Calculated properties

LDA (VWN) run on tetragonal CoNi3Al2 (P4mm) finished: total magnetic moment per atom = 0.1 μB per atom
GGA-PBEsol run on tetragonal Fe4Ni3 (I4/mmm), -2.4% uniaxial strain parallel to [001] finished: calculated energy gap = 0.0 eV
HSE run on cubic Ba3SnO5 (P-43m), in the Ba3GeO5 lattice finished: bulk elastic modulus = 98 GPa
GGA-PBEsol run on tetragonal Ge4SnS3Se2 (I4/mmm), at a pressure of 1 GPa finished: cell volume per atom = 21 A^3/atom
r2SCAN+rVV10 run on tetragonal NaLaSn2O6 (P4/mmm) finished: formation enthalpy = -2.5 eV per atom
HSE run on rhombohedral Co4P4Se3S (R3), +3% (11-20) biaxial strain, out-of-plane dimension fixed finished: calculated energy gap = 1.5 eV
HSE run on cubic NaCdF3 (Pm-3m) finished: formation enthalpy = -2.4 eV per atom
HSE run on rhombohedral ThNF (R-3m) finished: calculated lowest direct bandgap = 3.272 eV, hole conductivity effective mass (directional harmonic mean) = 0.985 m_e, modulus of rigidity (Hill average) = 67.22 GPa, Hill Young's modulus E_H = 174.3 GPa, elastic stiffness constant C11 = 249.0 GPa, elastic stiffness constant C12 = 113.6 GPa; vs measured: band gap = 3.0 eV (approximate experimental value)
PET-MAD-S 1.6+D3(BJ) (machine-learned potential) run on monoclinic C7H10O5 (P21), at a pressure of 1 GPa finished: lowest Γ-point phonon frequency excluding acoustic modes (imaginary reported as negative) = 54.02 cm^-1
r²SCAN run on rhombohedral NiB4 (R-3m), +1.6% (0001) biaxial strain, out-of-plane dimension fixed finished: mean nearest-neighbor separation = 1.761 angstrom, minimum distance from Ni to its nearest neighbors = 2.061 angstrom, d_max from Ni to its first coordination shell = 2.105 angstrom
GGA-PBEsol run on rhombohedral Pb5SnZnSe7 (R3m), at a pressure of 3 GPa finished: cell volume per atom = 25 A^3/atom
DFT-LDA run on monoclinic C6H8N8O8 (C2/m), at a pressure of 4.5 GPa finished: average electron effective mass = 1.30 m_e
r²SCAN run on monoclinic Cs2BaPb2Te4 (C2/m), +1.2% shear, axes [001] and [010] finished: hole conductivity effective mass (directional harmonic mean) = 1.141 m_e, strain energy = 0.137 meV/atom, τ = 0.079 GPa
SevenNet-l3i5 (machine-learned potential) run on WNi7 (Fm-3m) finished: formation enthalpy = 0.0 eV per atom
r2SCAN+SOC run on monoclinic RbUO3Cl (P21/m) finished: cell volume per atom = 21 A^3/atom; vs measured: volume = 20.88 Å³/atom (296 K, diffraction)
PBEsol+SOC run on orthorhombic Mg2La3Sn (Cmmm) finished: calculated energy gap = 0.0 eV
SCAN+rVV10 run on trigonal YSc2O3 (P-3m1) finished: calculated energy gap = 0.0 eV
r2SCAN+D3(BJ) run on AsAt3 (R-3) (remark: doubtful) finished: average electron effective mass = 0.31 m_e
HSE06+D3(BJ) run on triclinic C10H6Cl2N2S2 (P-1), at a pressure of 1 GPa finished: calculated energy gap = 3.1 eV
r²SCAN run on monoclinic Pt4CoCu5 (C2/m) finished: DOS within ~0.2 eV of E_F = 0.517 states/eV per atom, spin polarization near the Fermi level = -25.82 %, highest spin magnetic moment among all atomic sites = 2.184 μB
HSE run on tetragonal SrAu4As4 (I4/m) (remark: doubtful: it includes the strain energy of another functional's geometry) finished: formation enthalpy = -0.3 eV per atom
HSE run on HfAgZn2 (Fm-3m) finished: DOS within ~0.2 eV of E_F = 0.373 states/eV per atom, ⟨v_F⟩ = 6.591 10⁵ m/s
HSE run on tetragonal Cs2NaSbO4 (I-4) finished: calculated energy gap = 4.5 eV
MACE-MPA-0 (machine-learned potential) run on CrMn3S6 (R-3) finished: elastic stiffness constant C44 = 38.15 GPa, ν_H = 0.057, longitudinal wave speed c_L in a polycrystal = 4.268 km s⁻¹, transverse sound velocity v_t of the polycrystalline aggregate = 2.925 km s⁻¹, Debye temperature derived from elastic moduli = 368.5 K
HSE run on CoNi2Sn3 (P-3m1) (remark: doubtful: it relaxed to a cell whose proportions differ from the given one's by over 8%) finished: bulk elastic modulus = 113 GPa
GGA-PBEsol run on Ta2Co3Al (Cmmm) finished: formation enthalpy = -0.3 eV per atom
GGA-PBEsol run on cubic NaPrRuH6 (F-43m) finished: DOS within ~0.4 eV of E_F = 0.703 states/eV per atom, spin polarization near the Fermi level = 99.99 %, highest spin magnetic moment among all atomic sites = 1.909 μB
HSE06+D3(BJ) run on triclinic C8H6N2O2Te4 (P-1), at a pressure of 1.5 GPa finished: cell volume per atom = 13 A^3/atom
HSE run on NaNiTl2F6 (I4/mmm) finished: calculated energy gap = 1.5 eV
SevenNet-0 (machine-learned potential) run on tetragonal Sr2IrO4 (P4/mmm) finished: formation enthalpy = -1.9 eV per atom
SOGGA11 run on As2S3 (P21/m) (remark: doubtful) finished: energy at which optical absorption first reaches 10 per micrometre = 1.160 eV, optical constant n at 589 nm = 4.199, optical extinction coefficient at a wavelength of 589 nm = 2.592; vs measured: As2S3 (amorphous): refractive index = 2.415
GGA-PBEsol run on orthorhombic BaSr3O4 (Cmmm) finished: cell volume per atom = 18 A^3/atom